Task: estimate the PBEsol result for CsNa2Bi (Pmmn) (-0.5% uniaxial strain along [010]).
Answer: volume 39.9 Å³/atom

In the lab, unstrained HgSe (F-43m) shows a volume of 27.98 Å³/atom (diffraction).
Q: What does Stillinger-Weber (force field) give for zinc-blende HgSe (F-43m) (-2% biaxial strain in the (111) plane)?
A: The volume is 27.5 Å³/atom.

Experiment gives unstrained Ca2SnO4 (Pbam) a volume of 13.02 Å³/atom (diffraction).
Task: estimate the PET-MAD-S 1.6 (machine-learned potential) result for calcium orthostannate (Pbam) (-1.5% biaxial strain in the (001) plane).
Answer: volume 12.8 Å³/atom

Task: estimate the HISS result for SnFe3Ge2 (P6/mmm) (-1.5% uniaxial strain along [11-20]).
Answer: volume 16.6 Å³/atom

Q: What does HISS give for BaPdSi3 (Fmm2)?
A: The volume is 19.6 Å³/atom.

Task: estimate the PBEsol result for BaPtSi3 (I4mm).
Answer: volume 19.2 Å³/atom

Task: estimate the r2SCAN result for LaPt3B (P4mm).
Answer: volume 16.8 Å³/atom

Task: estimate the r2SCAN result for Ca2Sn3Al (Cm).
Answer: volume 26.9 Å³/atom

Q: What does PET-OMat-S (machine-learned potential) give for ZrTi2Ni3Si3 (P3m1)?
A: The volume is 15.1 Å³/atom.

Q: What does rVV10 give for CS2 (R-3c) (at 8 GPa)?
A: The volume is 18.0 Å³/atom.

Experiment gives Ge (Fd-3m) a volume of 22.64 Å³/atom (298 K, diffraction).
Q: What does r2SCAN give for 2H-germanium (started as lonsdaleite)?
A: The volume is 22.8 Å³/atom.

As measured, Na3InP2 (P21/c) has a volume of 22.15 Å³/atom (diffraction).
Q: What does r2SCAN give for Na3InP2 (Ibam)?
A: The volume is 24.7 Å³/atom.